MnCaO3 (Fddd, orthorhombic) by r²SCAN+U → calculated band gap 2.45 eV [experimental value: MnCaO3 (Pnma): band gap 1.55 eV (onset of optical conductivity)]
HfNa2S3 (C2/m, monoclinic) by G0W0@r²SCAN, before the exciton → calculated fundamental gap from G0W0 without electron–hole interaction 3.61 eV
TcRb2I6 (Fm-3m, cubic) by DFT (r2SCAN) → magnetization M 0.00 μB per atom
BiXeF7 (P21/m, monoclinic) by r²SCAN+D4 → V/N 20.4 Å³ per atom
Co3Sc (Pm-3m, cubic) by DFT (PBE) → calculated band gap 0.00 eV
CoSeS (P213, cubic), transition: Curie by PBE linear response, mean field → Curie temperature TC in the mean-field approximation (linear-response method) 413 K
Bi (C2/c) by r²SCAN+rVV10 → V/N 33.1 Å³ per atom [experimental value: Bi (R-3m): volume 35.07 Å³/atom (78 K, diffraction)]
CuMn2KAs2 (I41md, tetragonal) by a study of an altermagnet's splitting in HSE06 (with r²SCAN's k-mesh correction) (remark: from a coarse k-mesh) → average altermagnetic spin splitting (HSE06) 0.147 eV
BaRaOSe (P4/nmm, tetragonal) by hybrid DFT (HSE06) → calculated band gap 3.15 eV
HgAgF4 (I4/mcm, tetragonal) by DFT (r2SCAN) → enthalpy of formation -1.48 eV atom⁻¹
layered perovskite MnK2F4 by DFT (r2SCAN) → magnetization M 0.00 μB per atom
Au3Er11 (P21/m, monoclinic) by DFT (r2SCAN) → calculated density 10.68 g/cm^3, N(EF) 0.74 per eV per atom
TaGdBa2O6 (Fm-3m, cubic) by DFT (r2SCAN) → enthalpy of formation -3.42 eV atom⁻¹
Mn2Hg3Se3 (P-3m1, trigonal) by r²SCAN+rVV10 → enthalpy of formation -0.46 eV atom⁻¹
AuLuGe (P63mc, hexagonal) by DFT (r2SCAN) → enthalpy of formation -0.77 eV atom⁻¹
Al2Zn2Sr3 (Immm, orthorhombic) by DFT (r2SCAN) → V/N 29.7 Å³ per atom
SnIr2Gd (Fm-3m, cubic) by DFT (PBE) → enthalpy of formation -0.39 eV atom⁻¹
NaBaLaTe3 (Cmcm) by DFT (PBE) → enthalpy of formation -1.45 eV atom⁻¹
IrSiAs (Pmn21, orthorhombic) by DFT (r2SCAN) → enthalpy of formation -0.51 eV atom⁻¹
AuPtV6 (Pm-3, cubic) by DFT (r2SCAN) → largest atomic magnetic moment 0.88 μB, μ_0M_s 0.00 T, Fermi-level spin polarization magnitude 0.0 %, energy gain of the FM state over the most stable alternative spin configuration -32 meV per magnetic atom
Ga2TlClF6 (Pc, monoclinic) by DFT (r2SCAN) → magnetization M 0.00 μB per atom
YGdF6 (P-1, triclinic) by DFT (r2SCAN) → calculated band gap 6.50 eV
SnP6S (Cm, monoclinic) by hybrid DFT (HSE06) → calculated band gap 0.00 eV
MnMgCs2F6 (P4/mmm, tetragonal) by r²SCAN+U → enthalpy of formation -3.25 eV atom⁻¹